First-principles data

| compound | space group | case | method | remark | result | measured |
|---|---|---|---|---|---|---|
| PbTiO3 | Pm-3m | at 8 GPa | r²SCAN | - | cell volume per atom 12 Å³ per atom | PbTiO3 (P4mm) at ambient pressure: volume 12.66 Å³/atom (90 K, diffraction) |
| Al2PAs | P-4m2 | - | GFN1-xTB (tight binding) | - | cell volume per atom 21 Å³ per atom | - |
| Ga3PAs2 | P3m1 | uniaxially strained by -3% along [1-100], zero transverse strain | GGA-PBEsol | - | average electron effective mass 0.29 m0 | - |
| ScTaSbP | P-6m2 | ε_[0001] = -1.2%, uniaxial | PET-MAD-S 1.6 (machine-learned potential) | - | cell volume per atom 20 Å³ per atom | - |
| willemite-II silicon nitride | - | - | GGA-PBE | doubtful: it includes the strain energy of another functional's geometry | total energy with respect to the P31c structure 97.10 meV/atom | - |
| NiZnSn8 | C222 | +1.5% biaxial strain in the (100) plane | PET-MAD-S 1.6 (machine-learned potential) | - | energy difference ΔE with respect to the unstrained lattice 1.460 meV/atom; mean in-plane stress σ∥ (positive = tensile) 0.567 GPa | - |
| YScGaN3 | Imm2 | - | r²SCAN | - | harmonic average of the effective mass of holes over crystal directions 0.513 m0 | - |
| ZrMoCN | R3m | - | PET-MAD-S 1.6 (machine-learned potential) | - | formation energy per atom -0.9 eV per atom | - |
| CaLa2Cu2O6 | I4/mmm | - | SevenNet-0 (machine-learned potential) | - | bulk modulus 127 GPa | - |
| zirconium carbosulfide MAX phase | P6_3/mmc | at 2.5 GPa | DFT-LDA | - | calculated band gap 0.0 eV | Zr2CS (211 MAX phase, hexagonal, P63/mmc) at ambient pressure: band gap 0 eV (metallic, no gap) |
| PbSnHfTiO6 | F-43m | - | GGA-PBEsol | - | cell volume per atom 13 Å³ per atom | - |
| Na6InAuS4 | R-3 | - | PET-OMat-S (machine-learned potential) | - | bulk modulus 21 GPa | - |
| PtCu3 | Pm-3m | - | WC | - | mean density of states in a window of roughly ±0.2 eV centred on EF 0.458 states/eV per atom | - |
| WRh | Pm-3m | - | GGA-PBE | - | ρ 15.47 g/cm³; average nearest-neighbor distance 2.714 Å; a-axis lattice constant 3.134 Å; ⟨d⟩ from the Rh site to its 8 NNs 2.714 Å | - |
| Ge5Si7 | Cm | +1% equibiaxial strain in (001) | HSE06@PBE | - | calculated band gap 0.9 eV | - |
| SnSi7 | R3m | -1% equibiaxial strain in (0001) | GFN1-xTB (tight binding) | - | energy difference ΔE with respect to the unstrained lattice 2.306 meV/atom; mean in-plane stress σ∥ (positive = tensile) -1.603 GPa | - |